{"compound": "AlGa3P3N", "space_group": "R3m", "method": "PBEsol", "remark": "without LO-TO splitting", "maximum zone-center phonon frequency (no LO-TO splitting) [cm-1]": 561}
{"compound": "Mn2AsP2", "space_group": "P6_3/mmc", "method": "rev-vdW-DF2", "density of electronic states g(E) within roughly 0.2 eV on either side of the Fermi level [states/eV per atom]": 0.735}
{"compound": "monoclinic Ni4B3", "system": "-2% equibiaxial strain in (001)", "method": "PBEsol", "density of electronic states g(E) within roughly 0.4 eV on either side of the Fermi level [states/eV per atom]": 0.389}
{"compound": "CaCd2Sb2", "space_group": "P-3m1", "method": "PBEsol+D3(BJ)", "remark": "without LO-TO splitting", "maximum zone-center phonon frequency (no LO-TO splitting) [cm-1]": 180}
{"compound": "Ba2TiPbO6", "space_group": "Fm-3m", "system": "-3.6% biaxial strain in the (001) plane, other dimensions held", "method": "PBEsol", "mean nearest-neighbor separation [angstrom]": 2.113, "shortest O–neighbor distance in the first coordination shell [angstrom]": 1.898, "maximum first-shell bond length around oxygen [angstrom]": 2.162}
{"compound": "Ge4SSe3", "space_group": "Pmm2", "method": "rev-vdW-DF2", "atomic volume [Å³ per atom]": 22.3}
{"compound": "BC8 tin", "method": "PBEsol", "density of electronic states g(E) within roughly 0.2 eV on either side of the Fermi level [states/eV per atom]": 0.303, "energy difference ΔE relative to the diamond-type (A4) structure [meV/atom]": 59.99}
{"compound": "Mg3InGaO6", "space_group": "R3m", "method": "r2SCAN", "conduction-band effective mass [m_e]": 0.32}
{"compound": "FeAsO4 (ferric arsenate)", "space_group": "Cmcm", "method": "r2SCAN", "maximum local spin moment [μB]": 4.157, "measured": "FeAsO4 (P21/c): ordered moment 4.01 μB (for Fe, 4.2 K, time-of-flight neutron powder diffraction)"}
{"compound": "fluorite-type cobalt disilicide", "space_group": "Fm-3m", "system": "at a pressure of 2 GPa", "method": "PBE", "density of electronic states g(E) within roughly 0.2 eV on either side of the Fermi level [states/eV per atom]": 0.336, "average band velocity magnitude at E_F [10⁵ m/s]": 7.557}
{"compound": "zincblende mercury telluride", "system": "at the lattice parameters of CdTe", "method": "PET-OMAD-S (machine-learned potential)", "arithmetic mean of the Voigt and Reuss shear moduli [GPa]": 9.01, "VRH Young's modulus [GPa]": 25.17, "C11 [GPa]": 45.53, "C12 [GPa]": 37.78, "C44 [GPa]": 15.67, "polycrystalline Poisson's ratio ν (Hill average)": 0.396, "measured": "unstrained HgTe (F-43m): shear modulus 14.7 GPa, Young's modulus 39.4 GPa (290 K, Hill average from single-crystal stiffnesses), C11 53.86 GPa (single crystal, 290 K, ultrasonic), C44 20.4 GPa (single crystal, 290 K), Poisson's ratio 0.35 (290 K, Hill average from single-crystal stiffnesses); unstrained HgTe (zincblende, F-43m): C12 38.1 GPa (290 K)"}
{"compound": "BAlP2", "space_group": "P-4m2", "method": "PBE", "lowest ω_opt(Γ) (< 0 if imaginary) [cm-1]": 190.6}